Task: estimate the DFT-r2SCAN result for ordered BeSe0.75S0.25 [Amm2].
Answer: heat of formation -0.94 eV/atom

Q: What does DFT-PBEsol give for NaIn3P2Te2 [P-4m2]?
A: The heat of formation is -0.34 eV/atom.

Q: What does PET-OMat-S (machine-learned potential) give for TiIrAgAl6 [P4mm]?
A: The heat of formation is -0.19 eV/atom.

Task: estimate the TPSS result for CsScSeTe [R3m] (remark: doubtful: it includes the strain energy of another functional's geometry).
Answer: heat of formation -1.47 eV/atom

Task: estimate the DFT-HSE06 result for IrPt3Si8 [Pm-3m].
Answer: heat of formation -0.58 eV/atom

Task: estimate the DFT-PBEsol result for Al7P3Bi2Sb2 [R3m].
Answer: heat of formation -0.15 eV/atom

Task: estimate the TM result for lautite (CuAsS) [Pnma] (remark: doubtful: it includes the strain energy of another functional's geometry).
Answer: heat of formation -0.12 eV/atom
When CuAsS (Pnma) is measured, the formation enthalpy is -64.11 kJ/mol (298 K, EMF with Cu+ solid electrolyte).

Q: What does DFT-r2SCAN give for Ta3NbRh4In2 [Amm2]?
A: The heat of formation is -0.46 eV/atom.